Computed values

CrWPt8Pd2 intermetallic [#69] by DFT (r2SCAN) => mean separation ⟨d⟩ between chromium and its 12 closest neighbors 2.752 Å
ordered Hf0.5Ti0.5Nb4 [#65], +4.5% biaxial strain in the (010) plane by DFT-PBEsol => cell volume per atom 18.2 Å³/atom
NbNi3 intermetallic [#69] by hybrid DFT (HSE06) => cell volume per atom 11.9 Å³/atom [experiment: NbNi3 (Pmmn): volume 12.32 Å³/atom (diffraction)]
Al2Ga2As3Sb [#5] by PET-OMAD-S+D3(BJ) (machine-learned potential) => G_VRH 35.80 GPa, aggregate Young's modulus Y (VRH) 90.93 GPa, VRH Poisson's ratio 0.270, empirically estimated Vickers hardness 5.406 GPa, polycrystalline P-wave velocity 4.878 km/s, transverse wave speed cT in a polycrystalline solid 2.739 km/s
ordered Sn0.25Ge0.375Si0.375 [#38] by GFN1-xTB (tight binding) => Debye temperature derived from elastic moduli 285.9 K
TiSi4C5 [#82], +3.6% biaxial strain in the (001) plane by DFT-PBEsol => strain-induced change in total energy 25.93 meV atom⁻¹, mean in-plane stress σ∥ (positive = tensile) 10.25 GPa
CrPd4 [I4/m] by DFT-PBEsol (remark: not the ground state) => density of states within about 0.2 eV of the Fermi energy 1.290 states/eV per atom, spin polarization near the Fermi level 57.99 %, G_VRH 62.74 GPa, aggregate Young's modulus Y (VRH) 169.3 GPa, elastic stiffness c11 259.1 GPa, elastic stiffness c12 141.5 GPa
Hf4C3N [#221] by DFT (LDA) => formation energy per atom -1.37 eV per atom